compound, symmetry, case, method, remark, result, measured
CsNa2Bi, No. 225, -, DFT (PBEsol), -, bulk modulus 17 GPa, -
Ti3Sn, No. 123, -, HSE06 hybrid DFT, -, formation energy -0.28 eV atom⁻¹, -
In4O5Te, No. 12, -, HSE06 hybrid DFT, -, lowest zone-center optical phonon frequency (negative if imaginary) -87.19 cm^-1, -
Co3Zn, No. 187, -, HSE12, -, density of states within about 0.2 eV of the Fermi energy 0.322 states/eV per atom; spin polarization near the Fermi level -37.34 %; highest spin moment of any atom 2.252 μB, -
ordered Cd0.5Zn0.5S0.5Se0.5, No. 160, -, MN15-L, -, theoretical smallest direct gap 1.843 eV, "Cd0.5Zn0.5S0.5Se0.5 (wurtzite, P63mc): band gap = 2.45 eV (film, 300 K, optical transmission)"
YAu, No. 63, -, r2SCAN+SOC, -, volume per atom 23.6 Å³/atom, YAu (Pm-3m): volume = 22.54 Å³/atom (diffraction)
NbPt2, No. 71, -1.6% biaxial strain in the (001) plane, r2SCAN+SOC, -, volume per atom 15.5 Å³/atom, unstrained NbPt2 (Immm): volume = 15.60 Å³/atom (diffraction)
NbMo4Pt2Ru, No. 115, -, HSE06 hybrid DFT, without LO-TO splitting, ω_max(Γ) 272 cm^-1, -
LaRhTe, F-43m, -, DFT-LDA, -, electron band mass 0.33 m_0, -
RbScGeCl6, No. 149, "-2.25% biaxial strain in the (10-10) plane, other dimensions held", r2SCAN meta-GGA, doubtful: two programs disagree under PBEsol, elastic strain energy 3.664 meV per atom, -
ScBi3S6, No. 148, -, SevenNet-l3i5 (machine-learned potential), -, bulk modulus 47 GPa, -
PrSF, P4/nmm, -, HSE06 hybrid DFT, -, theoretical bandgap 2.14 eV, "optical gap = 2.6 eV (tetragonal, PbFCl type, diffuse reflectance)"
delafossite PtCoO2, -, +1.2% biaxial strain in the (0001) plane, r2SCAN meta-GGA, without LO-TO splitting, ω_max(Γ) 728 cm^-1, "unstrained PtCoO2 (delafossite, R-3m): highest zone-centre phonon = 728 cm⁻¹ (A1g, highest of Raman-active modes only, Raman scattering)"
ordered W0.75Mo0.25N, No. 6, -, PET-MAD-S 1.6 (machine-learned potential), -, bulk modulus 256 GPa, -
monoclinic magnesium tungstate, -, -, DFT (PBEsol), -, volume per atom 11.0 Å³/atom, volume = 11.00 Å³/atom (diffraction)
LaMo2Ge2C, No. 123, -, r2SCAN meta-GGA, -, formation energy -0.48 eV atom⁻¹, -
Ge3SeTe2, No. 71, -, DFT (PBEsol), -, formation energy -0.12 eV atom⁻¹, -
KBrF2, No. 12, -, DFT (PBEsol), -, lattice parameter a 7.408 angstrom; lattice parameter b 4.303 angstrom; unit-cell edge length c 6.004 angstrom; crystallographic density D_x 2.801 g/cm³; average nearest-neighbour interatomic distance 2.148 angstrom; average distance from Br to its 2 nearest neighbors 1.978 angstrom, -
In2AlGa3As6, P1, -, DFT (PBEsol), -, theoretical bandgap 0.31 eV, -
SrIn2P2, No. 194, -, SCAN+rVV10, -, formation energy -0.75 eV atom⁻¹, -
ordered Mg0.5Cd0.5Se0.5S0.5, No. 109, -, DFT-LDA, -, bulk modulus 81 GPa, -
LaZr2Ni, P4/mmm, -, DFT (PBEsol), -, directionally averaged resistivity–mean free path product 12.59 10⁻¹⁶ Ω m²; basal-plane ρλ 13.13 10⁻¹⁶ Ω m²; ρ_0λ along c 11.62 10⁻¹⁶ Ω m²; polycrystalline Poisson's ratio ν (Hill average) 0.333; polycrystalline longitudinal sound velocity 3.965 km s⁻¹; transverse elastic wave velocity in the polycrystal 1.985 km s⁻¹, -
MgZn3S4, P-43m, -1.5% biaxial strain in the (001) plane, HSE06 hybrid DFT, -, theoretical smallest direct gap 3.607 eV, "Zn0.75Mg0.25S (alloy, P63mc): band gap = 3.95 eV (film, 300 K, optical transmission)"
TiPtNi2, P4/mmm, -, SOGGA, -, lowest zone-center optical phonon frequency (negative if imaginary) 155.4 cm^-1, -